DFT results

perovskite KMgF3 | GGA-PBEsol | longitudinal acoustic velocity (polycrystalline average): 6.624 km/s | vt (polycrystal): 3.895 km/s | θD from elastic constants: 551.6 K; vs measured: longitudinal speed of sound = 6.683 km/s (perovskite, single crystal, 298 K, Hill average of single-crystal constants, ultrasonic pulse), transverse speed of sound = 3.934 km/s (perovskite, single crystal, 293 K, Hill average of single-crystal constants, ultrasonic pulse), Debye temperature = 556.5 K (cubic perovskite, 293 K, from elastic constants, from room-temperature elastic constants, Hill average, ultrasonic pulse)
yttrium magnesium boride YMg2B6 (No. 166) | GGA-PBEsol | longitudinal acoustic velocity (polycrystalline average): 9.607 km/s | vt (polycrystal): 6.021 km/s | θD from elastic constants: 904.5 K
LuNi2 Laves phase (Fd-3m) | PET-OMAD-S (machine-learned potential) | longitudinal acoustic velocity (polycrystalline average): 4.285 km/s | vt (polycrystal): 2.239 km/s | θD from elastic constants: 308.1 K; vs measured: LuNi2 (F-43m): Debye temperature = 278 K (polycrystal, calorimetric, Cp/T against T² below 4 K)
B1 YN | GGA-PBEsol | longitudinal acoustic velocity (polycrystalline average): 7.569 km/s | vt (polycrystal): 4.636 km/s | θD from elastic constants: 627.8 K
diamond cubic Si (Fd-3m), at 2 GPa | PET-OMAD-S (machine-learned potential) | longitudinal acoustic velocity (polycrystalline average): 8.311 km/s | vt (polycrystal): 4.626 km/s | θD from elastic constants: 568.6 K; vs measured: Si (Fd-3m) at ambient pressure: longitudinal speed of sound = 8490 m/s (typical value), transverse speed of sound = 5.84 km/s; Si (diamond, Fd-3m) at ambient pressure: Debye temperature = 645 K (300 K)
half-Heusler TiNiSi | PET-OMAD-S (machine-learned potential) | longitudinal acoustic velocity (polycrystalline average): 7.293 km/s | vt (polycrystal): 4.256 km/s | θD from elastic constants: 582.7 K
magnesium zinc oxide Mg2ZnO3 (No. 139), +0.75% equibiaxial strain in (001) | GGA-PBEsol | longitudinal acoustic velocity (polycrystalline average): 7.956 km/s | vt (polycrystal): 4.655 km/s | θD from elastic constants: 723.8 K
L12 Pd3Pb | PET-OMAD-S (machine-learned potential) | longitudinal acoustic velocity (polycrystalline average): 3.983 km/s | vt (polycrystal): 1.958 km/s | θD from elastic constants: 257.3 K
Al (No. 225), at p = 10 GPa | PET-OMAD-S (machine-learned potential) | longitudinal acoustic velocity (polycrystalline average): 7.954 km/s | vt (polycrystal): 4.258 km/s | θD from elastic constants: 578.6 K; vs measured: Al (Fm-3m) at ambient pressure: longitudinal speed of sound = 6374 m/s (293 K), transverse speed of sound = 3.04 km/s (298 K), Debye temperature = 428 K (referred to 0 K)
InAl2BN4 (No. 111), under uniaxial strain of +1% in the [001] direction | GGA-PBEsol | longitudinal acoustic velocity (polycrystalline average): 8.717 km/s | vt (polycrystal): 4.947 km/s | θD from elastic constants: 753.9 K
fluorite-type AuAl2 | PET-OMAD-S (machine-learned potential) | longitudinal acoustic velocity (polycrystalline average): 4.414 km/s | vt (polycrystal): 2.171 km/s | θD from elastic constants: 276.7 K; vs measured: Debye temperature = 192 K (from 197Au recoil-free fraction, Mössbauer recoil-free fraction)
B1 AgCl | GGA-PBEsol | longitudinal acoustic velocity (polycrystalline average): 3.385 km/s | vt (polycrystal): 1.149 km/s | θD from elastic constants: 142.9 K; vs measured: longitudinal speed of sound = 3.132 km/s (rock salt, 293 K, Hill average of single-crystal constants, ultrasonic pulse), transverse speed of sound = 1.194 km/s (rock salt, 295 K, Hill average of single-crystal elastic constants, ultrasonic pulse), Debye temperature = 161 K (single crystal, from elastic constants)
half-Heusler MgAuSn (No. 216) | PET-OMAD-S (machine-learned potential) | longitudinal acoustic velocity (polycrystalline average): 3.634 km/s | vt (polycrystal): 1.897 km/s | θD from elastic constants: 225.6 K
HfScCo4Si4 (Cmmm) | GGA-PBEsol | longitudinal acoustic velocity (polycrystalline average): 6.747 km/s | vt (polycrystal): 3.816 km/s | θD from elastic constants: 536.0 K
Nb-W compound NbW3 (No. 225) | GGA-PBEsol | longitudinal acoustic velocity (polycrystalline average): 5.277 km/s | vt (polycrystal): 2.800 km/s | θD from elastic constants: 369.3 K
Ti4C3N (No. 221) | DFT-LDA | longitudinal acoustic velocity (polycrystalline average): 10.52 km/s | vt (polycrystal): 6.420 km/s | θD from elastic constants: 996.3 K
GaAl2AsSb2 (Cm) | GGA-PBEsol | longitudinal acoustic velocity (polycrystalline average): 4.726 km/s | vt (polycrystal): 2.673 km/s | θD from elastic constants: 295.5 K
L12 ZnPt3 (Pm-3m) | PET-OMAD-S (machine-learned potential) | longitudinal acoustic velocity (polycrystalline average): 4.062 km/s | vt (polycrystal): 1.938 km/s | θD from elastic constants: 266.1 K
alpha-CsCl | GGA-PBE | longitudinal acoustic velocity (polycrystalline average): 3.001 km/s | vt (polycrystal): 1.615 km/s | θD from elastic constants: 164.1 K; vs measured: longitudinal speed of sound = 2.839 km/s (CsCl structure, polycrystal, derived from elastic constants and density, VRH average), transverse speed of sound = 1.585 km/s (CsCl structure, polycrystal, derived from elastic constants and density, VRH average), Debye temperature = 175 K (from measurements near half the Debye temperature)
gallium aluminum antimonide GaAlSb2 (No. 115), -1.2% equibiaxial strain in (001) | GGA-PBEsol | longitudinal acoustic velocity (polycrystalline average): 4.422 km/s | vt (polycrystal): 2.477 km/s | θD from elastic constants: 268.9 K
L12 HfAl3 | PET-OMAD-S (machine-learned potential) | longitudinal acoustic velocity (polycrystalline average): 5.093 km/s | vt (polycrystal): 2.680 km/s | θD from elastic constants: 349.1 K
rock-salt LaS (No. 225) | PET-OMAD-S (machine-learned potential) | longitudinal acoustic velocity (polycrystalline average): 4.948 km/s | vt (polycrystal): 2.260 km/s | θD from elastic constants: 260.4 K; vs measured: Debye temperature = 276 K (calorimetric, low-temperature specific heat)
BeNi (Pm-3m) | PET-OMAD-S (machine-learned potential) | longitudinal acoustic velocity (polycrystalline average): 6.711 km/s | vt (polycrystal): 3.643 km/s | θD from elastic constants: 589.9 K
rock-salt MgS (No. 225), under uniaxial strain of -3% in the [110] direction | GGA-PBEsol | longitudinal acoustic velocity (polycrystalline average): 7.649 km/s | vt (polycrystal): 4.577 km/s | θD from elastic constants: 585.5 K